First-principles data

HgZn3S4 [Pm] (under +2% of biaxial strain in the (010) plane ({11-20} on the underlying hexagonal axes)) was studied in DFT (LDA), where its calculated largest eigenvalue gap in the neighborhood of the Fermi level equals 0.762 eV and its calculated highest occupied to lowest unoccupied eigenvalue gap equals 0.762 eV.
The Ge_P defect in wurtzite indium monophosphide (with 5.56% germanium) was studied in DFT-HSE06, where its calculated largest eigenvalue gap in the neighborhood of the Fermi level equals 0.768 eV, its total magnetic moment per cell equals 1 Bohr magnetons and its max. atomic spin moment m_s equals 0.137 Bohr magnetons. In the lab, InP (P63mc) shows a band gap of 1.42 eV (nanostructure, 300 K, photoluminescence).
Within LAK, the neutral Mn_Co defect in CoMnF4 [No. 35] (calculated in a cell of 24 atoms) (remark: doubtful) is found to have a calculated largest eigenvalue gap in the neighborhood of the Fermi level of 1.096 eV.
Within PBE+D3(BJ), substitutional vanadium on the tungsten site (next to 5 S and 1 Te) in ordered WS1.25Te0.75 [No. 8] (substitution level 1/8) is found to have a calculated largest eigenvalue gap in the neighborhood of the Fermi level of 0.510 eV and a calculated highest occupied to lowest unoccupied eigenvalue gap of 0.000 eV.
Within r2SCAN+D3(BJ), Ga2AlAs3 [P3m1] is found to have a calculated largest eigenvalue gap in the neighborhood of the Fermi level of 1.024 eV and a calculated highest occupied to lowest unoccupied eigenvalue gap of 1.024 eV.
The Si_In defect in Ga2InScO6 [No. 146] (substitution level 1/4) was studied in DFT-PBE, where its calculated largest eigenvalue gap in the neighborhood of the Fermi level equals 2.475 eV and its calculated highest occupied to lowest unoccupied eigenvalue gap equals 0.000 eV.
The neutral Se_Ge defect in a sheet of GeSSe (in-plane strain ε_xx = ε_yy = -1%, 36 atoms per cell) was studied in DFT-HSE06, where its calculated largest eigenvalue gap in the neighborhood of the Fermi level equals 0.601 eV and its calculated highest occupied to lowest unoccupied eigenvalue gap equals 0.601 eV.
The neutral v_Be defect in β-beryllium monoxide (calculated in a cell of 32 atoms) was studied in DFT-HSE06, where its calculated largest eigenvalue gap in the neighborhood of the Fermi level equals 7.516 eV, its calculated highest occupied to lowest unoccupied eigenvalue gap equals 0.000 eV, its total magnetic moment per cell equals 2 Bohr magnetons and its max. atomic spin moment m_s equals 0.440 Bohr magnetons. Measurements on undoped BeO (wurtzite, P63mc) find a band gap of 10.6 eV.
ZrHf2S3Se3 [No. 156] was studied in PBE0@PBE, where its calculated largest eigenvalue gap in the neighborhood of the Fermi level equals 2.163 eV and its calculated highest occupied to lowest unoccupied eigenvalue gap equals 2.163 eV.
Within DFT-PBE, ordered Mg0.5Zn0.5O [No. 156] (biaxially strained by +1.5% in the (0001) plane) is found to have a calculated largest eigenvalue gap in the neighborhood of the Fermi level of 1.901 eV and a calculated highest occupied to lowest unoccupied eigenvalue gap of 1.901 eV. As measured, Mg0.5Zn0.5O (alloy) has a band gap of 4.5 eV (film).
Within HSE06@PBE, ordered CdSe0.5Te0.5 [No. 1] is found to have a calculated largest eigenvalue gap in the neighborhood of the Fermi level of 1.127 eV and a calculated highest occupied to lowest unoccupied eigenvalue gap of 1.127 eV.
Within PBE+D3(BJ), the P_Se defect (site 4 of 4) in SnSSe [No. 8] (substitution level 1/8) is found to have a calculated largest eigenvalue gap in the neighborhood of the Fermi level of 0.325 eV and a calculated highest occupied to lowest unoccupied eigenvalue gap of 0.000 eV. Measurements on SnSSe (alloy, P-3m1) find a band gap of 1.59 eV (nanostructure, diffuse reflectance).
The neutral v_Ca defect in rorisite (CaFCl) (calculated in a cell of 48 atoms) was studied in DFT-HSE06, where its calculated largest eigenvalue gap in the neighborhood of the Fermi level equals 7.002 eV, its calculated highest occupied to lowest unoccupied eigenvalue gap equals 0.117 eV, its total magnetic moment per cell equals 2 Bohr magnetons and its max. atomic spin moment m_s equals 0.281 Bohr magnetons.
ordered KTa0.5Nb0.5O3 [No. 6] was studied in HSEsol, where its calculated largest eigenvalue gap in the neighborhood of the Fermi level equals 3.123 eV and its calculated highest occupied to lowest unoccupied eigenvalue gap equals 3.123 eV. In the lab, KTa0.5Nb0.5O3 (alloy) shows a band gap of 3.6 eV.
Within HSE06@PBE, the neutral Y_La defect in lanthanum yttriate (LaYO3) [No. 156] (calculated in a cell of 30 atoms) is found to have a calculated largest eigenvalue gap in the neighborhood of the Fermi level of 5.772 eV and a calculated highest occupied to lowest unoccupied eigenvalue gap of 5.772 eV.
Sc4GeTe7 [No. 164] was studied in r2SCAN+rVV10, where its calculated largest eigenvalue gap in the neighborhood of the Fermi level equals 0.667 eV and its calculated highest occupied to lowest unoccupied eigenvalue gap equals 0.667 eV.
scandium orthoaluminate (ScAlO3) [No. 146] was studied in RPBE, where its calculated largest eigenvalue gap in the neighborhood of the Fermi level equals 4.635 eV and its calculated highest occupied to lowest unoccupied eigenvalue gap equals 4.635 eV.
Within DFT-HSE06, the neutral v_O defect (site 3 of 3) in Ti2PbBaO6 [No. 44] (calculated in a cell of 30 atoms) is found to have a calculated largest eigenvalue gap in the neighborhood of the Fermi level of 2.332 eV and a calculated highest occupied to lowest unoccupied eigenvalue gap of 0.950 eV.
Within DFT-r2SCAN, the Sn_In defect in MgGaInO4 [No. 160] (substitution level 1/4) is found to have a calculated largest eigenvalue gap in the neighborhood of the Fermi level of 2.450 eV and a calculated highest occupied to lowest unoccupied eigenvalue gap of 0.000 eV.
Within DFT (LDA), the As_S defect (site 4 of 4) in SnZrS4 [No. 156] (substitution level 1/16) (remark: doubtful: the moment doesn't fit the electron count, so bands are partly filled on this k-mesh) is found to have a calculated largest eigenvalue gap in the neighborhood of the Fermi level of 0.323 eV and a calculated highest occupied to lowest unoccupied eigenvalue gap of 0.000 eV.
Within DFT-PBEsol, the Cd_Li defect in Li2RbH3 [No. 164] (substitution level 1/8) is found to have a calculated largest eigenvalue gap in the neighborhood of the Fermi level of 1.585 eV and a calculated highest occupied to lowest unoccupied eigenvalue gap of 0.000 eV.
Al7P2As5 [No. 160] was studied in DFT-PBEsol, where its calculated largest eigenvalue gap in the neighborhood of the Fermi level equals 1.260 eV and its calculated highest occupied to lowest unoccupied eigenvalue gap equals 1.260 eV.
chalcopyrite copper aluminium ditelluride was studied in PBE+D3(BJ), where its calculated largest eigenvalue gap in the neighborhood of the Fermi level equals 1.095 eV and its calculated highest occupied to lowest unoccupied eigenvalue gap equals 1.095 eV. As measured, CuAlTe2 (I-42d) has a band gap of 2.18 eV (single crystal, 80 K, absorption edge from transmission and reflection).
Within PBE0@PBE, the neutral v_S defect (site 3 of 4) in ordered W0.5Mo0.5SSe [No. 1] (calculated in a cell of 24 atoms) is found to have a calculated largest eigenvalue gap in the neighborhood of the Fermi level of 1.691 eV and a calculated highest occupied to lowest unoccupied eigenvalue gap of 1.691 eV. In experiments on W0.5Mo0.5SSe (alloy, P63/mmc), the optical gap is 1.74 eV (nanostructure, UV-Vis absorbance).